Simulation summary

Calculations on GaAl3P2As2 in R3m with DFT (LDA) yield a volume per atom of 21.2 Å³/atom.

With MS2, we obtain for SrNaP in F-43m a volume per atom of 28.8 Å³/atom.

With PET-OMat-S (machine-learned potential), we obtain for InNi6Ti in P4/mmm a volume per atom of 12.3 Å³/atom.

With r2SCAN-L, we obtain for Hf2ZrRh in P4/mmm a volume per atom of 19.9 Å³/atom.

Calculations on Ta6Cd3Ag in Amm2 with DFT-PBEsol yield a volume per atom of 18.3 Å³/atom.

With vdW-DF2, we obtain for Ga3InP2Sb2 in R3m a volume per atom of 29.2 Å³/atom.

With DFT-HSE06, we obtain for GaGd3O6 in R3 a volume per atom of 13.6 Å³/atom. As measured, GaGd3O6 (Cmc21) has a volume of 13.89 Å³/atom (diffraction).

With SevenNet-l3i5 (machine-learned potential), we obtain for Be2KCsBr6 in Cm (+0.75% (100) biaxial strain) a volume per atom of 35.7 Å³/atom.

Calculations on VCr2W3Pt6 in C2/m with PET-OMat-S (machine-learned potential) yield a volume per atom of 14.9 Å³/atom.

With rVV10, we obtain for AlB2 in P6/mmm a volume per atom of 8.6 Å³/atom.

Calculations on Al3Ga2Sc in P-4m2 with r2SCAN+SOC yield a volume per atom of 18.0 Å³/atom.

Calculations on Al3Ti in P6_3/mmc with DFT-r2SCAN yield a volume per atom of 15.6 Å³/atom.

With r2SCAN+D3(BJ)-ATM, we obtain for AlAsO4 in F-43m a volume per atom of 19.8 Å³/atom. In experiments on AlAsO4 (P3121), the volume is 13.68 Å³/atom (diffraction).

Calculations on RbSi in P3m1 with rev-vdW-DF2 yield a volume per atom of 36.4 Å³/atom. Experimentally, RbSi (P-43n) has a volume of 34.66 Å³/atom (293 K, diffraction).

Calculations on CaO3 in Aea2 (+1% (001) biaxial strain) with DFT-PBEsol yield a volume per atom of 12.0 Å³/atom.

With DFT-r2SCAN, we obtain for In5Sr in P6/mmm a volume per atom of 27.7 Å³/atom.

With LAK, we obtain for ScInN2 in P3m1 (at 12 GPa) a volume per atom of 13.6 Å³/atom.

With EAM (force field), we obtain for FeW3 in R-3m a volume per atom of 14.9 Å³/atom.

Calculations on Al3As2Sb in P3m1 with DFT-PBEsol yield a volume per atom of 24.9 Å³/atom.

With DFT-PBEsol, we obtain for ordered Hf0.5Zr0.5Co2 in F-43m a volume per atom of 13.0 Å³/atom.

With DFT-r2SCAN, we obtain for ilmenite NiTiO3 in R-3 (+4.5% uniaxial strain along [1-100]) (remark: not the ground state) a volume per atom of 10.2 Å³/atom. Experiment gives unstrained NiTiO3 (R-3) a volume of 10.08 Å³/atom (diffraction).

Calculations on SnHfO4 in C2/c (+0.75% (100) biaxial strain) with r2SCAN+SOC yield a volume per atom of 11.4 Å³/atom.

Calculations on Mo2TiNb in F-43m with LAK yield a volume per atom of 17.1 Å³/atom.

Calculations on NiIr2La2 in Immm with DFT-HSE06 yield a volume per atom of 20.8 Å³/atom.